Relaxed structures from a DFT study of interstitial Mo in C (Fd-3m)

They can include metastable forms and reference structures, such as a clean host or a free molecule. Learned potentials proposed many of the starting structures, and made any amorphous part.

A periodic cell (C128Mo, charge -2, net moment 2 μB), relaxed in DD-RSH-CAM with forces of up to 0.25 eV/Å left:
129
Lattice="7.1195 -7.1195 0 7.1195 0 7.1195 0 -7.1195 7.1195" pbc="T T T"
C 4.906 -4.005 1.332
C 3.128 -2.249 1.311
C 6.719 -5.773 1.375
C 1.361 -0.448 1.354
C 7.57 -8.459 2.227
C 5.796 -6.674 2.232
C 4.011 -4.898 2.221
C 2.228 -3.128 2.22
C 3.048 -0.535 3.045
C 6.679 -7.562 3.116
C 4.9 -5.787 3.114
C 8.45 -5.782 3.115
C 3.119 -4.019 3.112
C 6.676 -4.007 3.113
C 4.904 -2.266 3.084
C 1.334 -2.243 3.115
C 3.941 -0.007 3.938
C 7.59 -10.225 3.996
C 9.307 -8.496 3.991
C 5.785 -8.444 3.996
C 4.006 -6.674 4.003
C 7.56 -6.678 4.005
C 2.228 -4.9 4.01
C 5.783 -4.899 4.003
C 4 -3.136 3.997
C 4.766 -0.721 4.763
C 6.696 -9.327 4.888
C 4.897 -7.563 4.892
C 8.436 -7.582 4.892
C 3.121 -5.789 4.897
C 6.671 -5.787 4.894
C 1.349 -4.005 4.902
C 4.894 -4.014 4.891
C 8.417 -3.98 4.882
C 3.09 -2.268 4.901
C 6.678 -2.242 4.889
C 9.947 -5.666 5.022
C 5.802 -10.213 5.732
C 7.628 -11.994 5.826
C 9.337 -10.248 5.782
C 4.004 -8.455 5.779
C 7.562 -8.452 5.777
C 11.105 -8.524 5.794
C 2.24 -6.679 5.796
C 5.781 -6.675 5.783
C 9.269 -6.696 5.801
C 4.005 -4.898 5.784
C 7.548 -4.894 5.786
C 5.78 -3.123 5.781
C 10.679 -4.869 5.86
C 6.691 -11.111 6.672
C 4.895 -9.354 6.653
C 8.459 -9.337 6.672
C 3.126 -7.567 6.677
C 6.672 -7.565 6.674
C 10.252 -7.558 6.661
C 1.381 -5.777 6.712
C 4.896 -5.785 6.673
C 8.418 -5.799 6.698
C 3.118 -4.006 6.675
C 6.669 -4.007 6.67
C 10.156 -3.944 6.731
C 4.891 -2.24 6.674
C 8.45 -2.227 6.671
C 6.747 -0.554 6.747
C 12.26 -5.897 6.892
C 11.124 -10.221 7.547
C 7.617 -13.816 7.614
C 5.833 -11.987 7.621
C 9.36 -12.016 7.579
C 4.003 -10.242 7.551
C 7.566 -10.22 7.562
C 2.232 -8.462 7.563
C 5.779 -8.453 7.559
C 12.913 -8.484 7.578
C 9.349 -8.441 7.561
C 4.004 -6.672 7.566
C 7.551 -6.668 7.57
C 11.178 -6.689 7.585
C 5.78 -4.887 7.555
C 9.314 -4.888 7.595
C 7.563 -3.121 7.565
C 10.234 -9.331 8.446
C 6.688 -5.782 8.441
C 4.88 -3.968 8.413
C 6.677 -2.222 8.447
C 8.457 -11.117 8.456
C 6.673 -9.336 8.454
C 4.891 -7.557 8.454
C 8.452 -7.555 8.457
C 12.02 -7.58 8.468
C 3.115 -5.778 8.452
C 10.249 -5.783 8.451
C 8.452 -4.018 8.465
C 9.346 -13.8 9.347
C 11.09 -11.968 9.281
C 5.78 -10.248 9.33
C 9.331 -10.218 9.339
C 12.919 -10.194 9.304
C 3.992 -8.496 9.302
C 11.128 -8.439 9.334
C 9.345 -6.67 9.349
C 5.792 -6.623 9.325
C 7.586 -4.89 9.337
C 7.579 -12.016 9.361
C 7.552 -8.434 9.352
C 4.993 -5.55 10.016
C 10.213 -11.104 10.221
C 8.444 -9.331 10.235
C 12.001 -9.303 10.201
C 10.236 -7.561 10.232
C 6.77 -3.942 10.172
C 6.659 -7.543 10.262
C 8.454 -5.787 10.254
C 12.837 -11.715 10.818
C 9.275 -11.993 11.108
C 7.548 -10.228 11.125
C 11.092 -10.165 11.084
C 5.791 -8.523 11.103
C 9.345 -8.453 11.129
C 7.586 -6.693 11.185
C 12.116 -10.912 11.786
Mo 11.975 -12.914 12.011
C 10.222 -9.329 12.009
C 8.477 -7.587 12.023
C 6.881 -5.9 12.251
C 9.31 -10.203 12.911
C 7.58 -8.488 12.914
C 13.214 -13.748 13.219

A periodic cell (C128Mo, charge +2), relaxed in HSE06 with forces of up to 0.44 eV/Å left:
129
Lattice="7.1195 -7.1195 0 7.1195 0 7.1195 0 -7.1195 7.1195" pbc="T T T"
C 6.682 -5.763 1.319
C 1.302 -0.404 1.355
C 4.093 -4.134 1.476
C 2.944 -2.06 1.637
C 7.53 -8.43 2.228
C 5.754 -6.64 2.203
C 2.126 -3.092 2.317
C 3.764 -5.043 2.37
C 6.652 -7.529 3.097
C 4.852 -5.78 3.117
C 8.443 -5.762 3.103
C 6.681 -3.978 3.1
C 4.897 -2.209 3.116
C 3.104 -0.397 3.15
C 2.998 -4 3.212
C 1.268 -2.202 3.155
C 7.541 -10.219 4.007
C 5.779 -8.425 3.977
C 9.323 -8.434 4.015
C 3.99 -6.662 4.001
C 7.548 -6.65 3.99
C 5.753 -4.863 3.977
C 3.985 -3.112 4.009
C 2.165 -4.899 4.054
C 4.899 -7.509 4.849
C 6.694 -9.318 4.852
C 8.442 -7.546 4.886
C 3.1 -5.779 4.907
C 6.653 -5.756 4.867
C 10.224 -5.81 4.858
C 1.316 -3.992 4.905
C 4.879 -3.99 4.889
C 8.425 -4.016 4.867
C 3.105 -2.208 4.894
C 6.669 -2.219 4.897
C 4.889 -0.437 4.897
C 5.848 -10.205 5.723
C 4.061 -8.377 5.719
C 7.581 -12.007 5.766
C 9.34 -10.22 5.78
C 7.568 -8.43 5.769
C 11.114 -8.443 5.782
C 2.218 -6.67 5.791
C 9.323 -6.676 5.774
C 5.779 -6.636 5.764
C 3.992 -4.88 5.784
C 7.53 -4.889 5.771
C 5.769 -3.103 5.781
C 5.139 -9.148 6.49
C 10.07 -4.303 6.53
C 6.741 -11.104 6.614
C 8.466 -9.321 6.66
C 10.224 -7.556 6.667
C 3.131 -7.534 6.682
C 6.694 -7.512 6.657
C 1.338 -5.774 6.675
C 4.889 -5.762 6.667
C 8.387 -5.816 6.661
C 12.017 -5.779 6.671
C 3.11 -3.989 6.671
C 6.654 -3.995 6.668
C 4.884 -2.212 6.671
C 8.427 -2.228 6.69
C 6.668 -0.438 6.678
Mo 3.698 -9.95 7.292
C 5.889 -11.999 7.478
C 7.596 -10.205 7.545
C 5.848 -8.381 7.546
C 7.556 -13.778 7.562
C 9.343 -11.999 7.56
C 11.115 -10.221 7.561
C 2.181 -8.4 7.6
C 9.34 -8.442 7.559
C 12.888 -8.442 7.562
C 7.541 -6.668 7.56
C 11.103 -6.673 7.572
C 4.005 -6.649 7.567
C 9.245 -4.98 7.556
C 5.77 -4.88 7.562
C 7.536 -3.11 7.57
C 5.276 -10.883 8.22
C 8.462 -11.105 8.444
C 6.742 -9.272 8.443
C 10.229 -9.332 8.449
C 11.998 -7.552 8.449
C 4.892 -7.538 8.449
C 8.435 -7.567 8.452
C 10.114 -5.879 8.463
C 3.11 -5.765 8.453
C 6.657 -5.774 8.452
C 4.885 -3.991 8.45
C 8.418 -3.999 8.459
C 6.654 -2.209 8.454
C 9.334 -13.765 9.349
C 7.563 -11.991 9.331
C 11.118 -12.001 9.341
C 9.344 -10.221 9.339
C 12.889 -10.223 9.34
C 5.89 -10.133 9.334
C 7.581 -8.426 9.346
C 11.112 -8.445 9.34
C 5.776 -6.66 9.347
C 3.999 -8.388 9.412
C 9.281 -6.719 9.358
C 7.537 -4.891 9.351
C 10.23 -11.113 10.225
C 8.458 -9.335 10.234
C 12.008 -9.328 10.222
C 6.667 -7.556 10.236
C 10.219 -7.569 10.238
C 4.886 -5.772 10.232
C 8.419 -5.79 10.248
C 6.657 -3.992 10.234
C 11.118 -13.784 11.124
C 9.336 -12.009 11.106
C 12.895 -12.007 11.12
C 7.557 -10.221 11.118
C 11.124 -10.227 11.11
C 9.338 -8.451 11.13
C 5.78 -8.446 11.131
C 7.543 -6.673 11.133
C 12.011 -11.109 12
C 10.252 -9.341 11.995
C 8.449 -7.562 12.022
C 6.667 -5.777 12.016
C 11.119 -12.074 12.849
C 12.899 -13.792 12.906
C 9.304 -10.256 12.865
C 7.555 -8.447 12.907
